Formula  Symmetry  Case  measured  Method  Volume [Å³ per atom]
LaInO3  P63/mmc  16 GPa  LaInO3 (Pnma) at ambient pressure: volume 13.97 Å³/atom (295 K, diffraction)  SevenNet-0 (machine-learned potential)  14.5
In3SnGe2Sb3  R3  -  -  DFT-PBEsol  26.2